We ran PET-MAD-S 1.6 (machine-learned potential) on CsRbLi2Hg2Se4 (Cmm2) and found that its lowest optical phonon at the zone centre (negative if imaginary) is 34.89 cm⁻¹. When Zn₂AgMo (P4/mmm, No. 123) is calculated with r²SCAN, the volume is 15.0 Å³/atom. When BaSrCaFeO5 (Imm2) (at 2 GPa) is calculated with PBEsol, the density of states within about 0.2 eV of the Fermi level is 0.403 states/eV per atom, the spin polarisation near the Fermi level is -88.56 % and the largest spin moment on one atom is 2.234 μB. We ran MACE-MPA-0 (machine-learned potential) on Zr₂Ti₂N₃ (C2/m, No. 12) and found that its bulk modulus is 203 GPa. Measurements on GaCd2AgS4 (Pmn21) find a volume of 23.30 Å³/atom (293 K, diffraction). When GaCd₂AgS₄ (I4̄2m, No. 121) is calculated with PET-OMat-S (machine-learned potential), the volume is 24.1 Å³/atom. In the lab, CdP2 (P43212) shows a thermal conductivity of 15 W/(m K) (single crystal, 300 K). When CdP2 (I4122) is calculated with PET-MAD-S 1.6 (machine-learned potential), the mean lattice thermal conductivity at 300 K is 5.035 W/(m K), the lattice thermal conductivity across the c axis at 300 K is 4.126 W/(m K), the lattice thermal conductivity along the c axis at 300 K is 6.854 W/(m K) and the mean lattice thermal conductivity at 300 K with a single isotope of each element is 5.129 W/(m K). We ran r²SCAN on Ga₂Ni₄LaY (P6̄m2, No. 187) and found that its volume is 17.3 Å³/atom. When PdW₃ (Pm3̄n, No. 223) is calculated with r²SCAN, the volume is 15.6 Å³/atom. We ran r²SCAN on CuPd₂Zr (I4/mmm, No. 139) (constrained to the ZrPd₂Au lattice) and found that its theoretical band gap is 0.00 eV. We ran PBEsol on AuTa (P4/nmm, No. 129) (4/4 superlattice) and found that its density of states within about 0.4 eV of the Fermi level is 0.587 states/eV per atom. When AlCd₃B₈ (P6/mmm, No. 191) is calculated with PBEsol, the theoretical band gap is 0.00 eV. We ran r2SCAN+D3(BJ) on Al₆P₂AsSb₃ (P3m1, No. 156) (under biaxial strain of -1.5% in the (112̄0) plane) and found that its energy relative to the unstrained cell is 5.055 meV/atom and its mean in-plane stress, positive in tension is -2.182 GPa. When NbSrNO₂ (I4cm, No. 108) (-1% strain applied along the [110] axis) is calculated with SevenNet-l3i5+D3(BJ) (machine-learned potential), the energy relative to the unstrained cell is 0.868 meV/atom and the uniaxial stress, positive in tension is -2.041 GPa. When Sc2MnAgC (P4/mmm) (+1% uniaxial strain along [001]) is calculated with r²SCAN, the theoretical band gap is 0.00 eV. We ran LDA on In₃BN₄ (P4̄3m, No. 215) and found that its lowest optical phonon at the zone centre (negative if imaginary) is 123.6 cm⁻¹. When AuPd₂Ba (R3̄m, No. 166) is calculated with LDA, the density of states within about 0.2 eV of the Fermi level is 0.388 states/eV per atom and the mean Fermi velocity is 7.416 10⁵ m/s. When Ga₂TiIn (P4/mmm, No. 123) is calculated with HSE06, the lowest optical phonon at the zone centre (negative if imaginary) is 111.0 cm⁻¹. We ran PBEsol on NaK₂OBr (P4/mmm, No. 123) (remark: doubtful) and found that its mean electronic relative permittivity is 3.130 and its long-wavelength refractive index (mean over directions) is 1.769. We ran PBEsol on Sn₂CdBa₃O₈ (Pm, No. 6) and found that its static dielectric constant is 15.5. We ran LAK on Ag₂RuSc₃ (P4/mmm, No. 123) (-1% strain applied along the [001] axis) and found that its volume is 19.7 Å³/atom. We ran PBEsol on AuCuGa2O4 (P-6m2) and found that its volume is 11.4 Å³/atom. When Sc₂SiGeO₇ (Cm, No. 8) (-2.25% biaxial strain parallel to (001), zero out-of-plane strain) is calculated with r²SCAN, the energy relative to the unstrained cell is 13.01 meV/atom and the mean in-plane stress, positive in tension is -7.912 GPa. When PdCaF₆ (Fm3̄m, No. 225) (under biaxial strain of +3% in the (111) plane) is calculated with r²SCAN, the static dielectric constant is 4.6. We ran PET-OMat-S (machine-learned potential) on Hf3ZrV4Ge4 (I4mm) and found that its volume is 16.7 Å³/atom. When AgCs₂Cl (Cmcm, No. 63) is calculated with r²SCAN, the volume is 44.7 Å³/atom. We ran HSE06 on ScLaS₂ (R3̄m, No. 166) (constrained to the LaYS₂ lattice) (remark: without LO-TO splitting) and found that its highest zone-center phonon frequency is 252 cm-1. When TiNa₂TeO₆ (R3, No. 146) (under biaxial strain of -2.4% in the (0001) plane) is calculated with PBEsol, the theoretical band gap is 2.87 eV. When SrCa3Te2S2 (Cmmm) (+0.75% biaxial strain in the (001) plane) is calculated with r²SCAN, the lowest optical phonon at the zone centre (negative if imaginary) is -45.60 cm⁻¹, the mean electronic relative permittivity is 5.143 and the long-wavelength refractive index (mean over directions) is 2.268. When IrPtGe4 (P4/mmm) is calculated with BLYP, the density of states within about 0.2 eV of the Fermi level is 0.258 states/eV per atom. We ran WC on ZnCuAuBa (R3m, No. 160) and found that its density of states within about 0.2 eV of the Fermi level is 0.523 states/eV per atom and its mean Fermi velocity is 5.698 10⁵ m/s. We ran HSE06 on AgLi₅Sb₂O₈ (P4̄, No. 81) and found that its formation energy is -1.50 eV/atom. When CaCs₂Cl₂I₂ (I4/mmm, No. 139) ([100] axis strained by +3%, remaining dimensions unchanged) is calculated with r2SCAN+D3(BJ)-ATM+SOC, the theoretical band gap is 4.64 eV.